First-principles data

C40 VSi2 [P6222] | r2SCAN | volume 13 Å³/atom; vs experiment: volume 12.82 Å³/atom (diffraction)
Pb$_3$CdSnTe$_5$ [R3m] | HSE06 | theoretical band gap 0.7 eV
Ta2MoSiC4 [P3m1] | PBEsol+DMFT | largest lasting moment of a d shell in the paramagnet 0.215 μB | largest instantaneous moment of a d shell 1.760 μB | mass enhancement of the quasiparticles 1.092
Rb$_2$Na$_2$Au$_2$SbP [Pm] | PBEsol (remark: doubtful) | mean distance from the Au site to its first shell of neighbours 2.391 Å
TiO [P-62m], -1.5% biaxial strain in the (0001) plane | PBEsol (remark: doubtful: the average over energy may be far from the value at the Fermi level itself, and can even change the other way) | density of states within about 0.2 eV of the Fermi level 0.159 states/eV per atom
Y$_2$ZrC$_3$ [P$\bar{3}$m1], at the lattice parameters of Y$_2$ZrN$_3$ | WC | theoretical band gap 0.0 eV
Ag$_7$Al$_3$ [C2/m] | EAM (force field) | volume 17 Å³/atom
HgTcF$_6$ [C2/m], +2.25% [001]/[010] shear strain | LDA (remark: doubtful: the average over energy may be far from the value at the Fermi level itself, and can even change the other way) | density of states within about 0.2 eV of the Fermi level 1.507 states/eV per atom